Simulation summary

anti-ReO3 Cu₃N, with r2SCAN cell and atomic positions by G0W0 and the Wannier-Mott model, for the lowest exciton, which may be dark or indirect (remark: estimated for the indirect exciton, with the direct one at 1.39 eV, and with the binding by the Wannier–Mott model) -> theoretical opt. band gap 0.74 eV [experiment: band gap = 1.75 eV]
chalcopyrite CuGaS2 (space group I-42d), on the r2SCAN structure by G0W0 and the Wannier-Mott model, for the lowest exciton, which may be dark or indirect (remark: with the binding by the Wannier–Mott model) -> theoretical opt. band gap 2.13 eV [experiment: band gap = 2.43 eV (chalcopyrite)]
KAg₂SbS₄ (space group I-42m, tetragonal), r2SCAN+rVV10 optimized structure by G0W0 and the Wannier-Mott model, for the lowest exciton, which may be dark or indirect (remark: estimated for the indirect exciton, with the direct one at 2.34 eV, and with the binding by the Wannier–Mott model) -> theoretical opt. band gap 1.45 eV
Ba₃Sr₂Ti₅O₁₅ (space group C2/m, monoclinic), with r2SCAN cell and atomic positions by G0W0 and the Bethe-Salpeter equation, for the lowest exciton, which may be dark or indirect (remark: estimated for the indirect exciton, with the direct one at 3.02 eV) -> theoretical opt. band gap 2.91 eV [experiment: Ba0.6Sr0.4TiO3 (alloy, Pm-3m): optical gap = 3.1 eV (ceramic, UV-vis absorption)]
CsLu₇S₁₁ (space group Cmce, orthorhombic), r2SCAN+rVV10 optimized structure by G0W0 and the Bethe-Salpeter equation, for the lowest exciton, which may be dark or indirect (remark: estimated for the indirect exciton, with the direct one at 3.28 eV) -> theoretical opt. band gap 3.21 eV
half-Heusler YNiSb, with r2SCAN cell and atomic positions by G0W0 and the Wannier-Mott model, for the lowest exciton, which may be dark or indirect (remark: estimated for the indirect exciton, with the direct one at 1.41 eV, and with the binding by the Wannier–Mott model) -> theoretical opt. band gap 0.56 eV
sulvanite Cu3NbSe4 (space group P-43m), on the r2SCAN structure by G0W0 and the Bethe-Salpeter equation, for the lowest exciton, which may be dark or indirect (remark: estimated for the indirect exciton, with the direct one at 2.47 eV) -> theoretical opt. band gap 2.02 eV [experiment: band gap = 2.14 eV (powder, optical absorption)]